{"compound": "beta-GaSe", "measured": "smallest direct gap 1.97 eV (powder, diffuse reflectance)", "method": "r2SCAN+rVV10", "computed direct band gap [eV]": 1.272}
{"compound": "rutile GeO2", "measured": "volume 9.26 Å³/atom (diffraction)", "method": "r2SCAN", "average volume per atom [Å³/atom]": 9.4}
{"compound": "K2PtC2", "space_group": "No. 164", "system": "+5.4% shear strain between [11-20] and [1-100]", "method": "PBE", "mean nearest-neighbour (NN) spacing [Å]": 2.112, "distance from platinum to the closest atom in its first coordination shell [Å]": 1.972, "maximum first-shell Pt–neighbour separation r_max [Å]": 1.972}
{"compound": "InGa3Sb4", "space_group": "Pmm2", "system": "+5.4% shear strain between [001] and [100]", "measured": "unstrained Ga0.75In0.25Sb (alloy, F-43m): band gap 0.5 eV (polycrystal, 300 K, electrical and optical)", "method": "SCAN", "computed VBM–CBM gap [eV]": 0.00}
{"compound": "Ge2ZrHfO6", "space_group": "Amm2", "method": "MACE-MPA-0 (machine-learned potential)", "remark": "without LO-TO splitting", "highest-frequency Γ mode without LO–TO splitting [cm⁻¹]": 696}
{"compound": "ZrTiS4", "space_group": "No. 164", "method": "LDA", "average volume per atom [Å³/atom]": 19.1}
{"compound": "zinc-blende InP", "space_group": "F-43m", "system": "+1.5% biaxial strain in the (001) plane", "measured": "unstrained InP (sphalerite, F-43m): band gap 1.3 eV", "method": "PBE+D3(BJ)", "computed direct band gap [eV]": 0.394}
{"compound": "Ge3Si", "space_group": "No. 115", "system": "+1.5% uniaxial strain along [100], other dimensions held", "method": "Tersoff (force field)", "lowest zone-center optical phonon frequency (negative if imaginary) [cm⁻¹]": 167.1}
{"compound": "SbNbS4", "space_group": "No. 65", "method": "SevenNet-0 (machine-learned potential)", "lowest zone-center optical phonon frequency (negative if imaginary) [cm⁻¹]": -81.27}
{"compound": "Y2O2Se", "space_group": "No. 164", "method": "PBEsol", "static dielectric constant": 14.0}
{"compound": "Ba2PSbO6", "space_group": "Fm-3m", "method": "MACE-MPA-0 (machine-learned potential)", "average volume per atom [Å³/atom]": 13.8}
{"compound": "B3 ZnO", "system": "-1.5% biaxial strain in the (111) plane", "measured": "unstrained ZnO (zinc blende, F-43m): a = 4.463 Å; unstrained ZnO (zincite, P63mc): density 5.67 g/cm³", "method": "PBEsol", "a-axis lattice constant [Å]": 4.534, "crystal density [g/cm³]": 5.802, "mean nearest-neighbour (NN) spacing [Å]": 1.963, "distance from zinc to the closest atom in its first coordination shell [Å]": 1.963, "maximum first-shell Zn–neighbour separation r_max [Å]": 1.964, "lattice strain perpendicular to the (111) planes [%]": 1.362}
{"compound": "GaAs", "system": "+3% uniaxial strain along [110], other dimensions held", "measured": "unstrained GaAs (sphalerite, F-43m): band gap 1.43 eV (at Γ)", "method": "PBEsol0", "computed direct band gap [eV]": 1.171}
{"compound": "zincblende PbSe", "measured": "PbSe (rocksalt, Fm-3m): smallest direct gap 0.29 eV (300 K, direct)", "method": "HSE06@PBE", "computed direct band gap [eV]": 1.562}
{"compound": "Mg2SSe", "space_group": "P4/mmm", "system": "+0.75% uniaxial strain along [110]", "method": "r2SCAN", "orientationally averaged effective hole mass (harmonic average) [m₀]": 0.458, "E_strain [meV per atom]": 0.365, "uniaxial tensile stress (negative in compression) [GPa]": 0.855}
{"compound": "TiSe2", "system": "free-standing 2D crystal", "method": "WC", "remark": "without LO-TO splitting", "highest-frequency Γ mode without LO–TO splitting [cm⁻¹]": 298}
{"compound": "Ru2Ge3", "space_group": "P-4c2", "system": "+1.5% biaxial strain in the (001) plane", "measured": "unstrained Ru2Ge3 (tetragonal high-temperature phase, P-4c2): band gap 0.34 eV (high-temperature phase, gap derived from resistivity, resistivity vs temperature)", "method": "mBJ", "computed direct band gap [eV]": 0.227}
{"compound": "Ru3Pt2", "space_group": "No. 164", "system": "on the lattice of Ru3Ni2", "method": "PBE", "near-Fermi-level density of states (DOS, window half-width ≈ 0.2 eV) [states/eV per atom]": 1.123}
{"compound": "NbS2", "system": "sheet, +3% biaxial strain in its plane", "method": "GFN1-xTB (tight binding)", "remark": "without LO-TO splitting", "highest-frequency Γ mode without LO–TO splitting [cm⁻¹]": 312}
{"compound": "Mg3SSe2", "space_group": "No. 164", "method": "PBEsol", "CBM effective mass [m₀]": 0.30}
{"compound": "Nb6PbSn", "space_group": "No. 200", "method": "PET-OMAD-S (machine-learned potential)", "bulk modulus K [GPa]": 152}
{"compound": "ZrVS4", "space_group": "P-6m2", "system": "-1% biaxial strain in the (0001) plane", "method": "HSE03", "magnetic moment [μB per atom]": 0.17}
{"compound": "B3AlP3Sb", "space_group": "No. 38", "method": "PET-MAD-S 1.6 (machine-learned potential)", "remark": "without LO-TO splitting", "highest-frequency Γ mode without LO–TO splitting [cm⁻¹]": 693}
{"compound": "Sb2SSeTe", "space_group": "No. 160", "system": "-0.75% biaxial strain in the (0001) plane", "method": "PBE0", "remark": "doubtful: the step to a band edge, which was taken from another method's bands, may not hold here", "computed direct band gap [eV]": 0.861}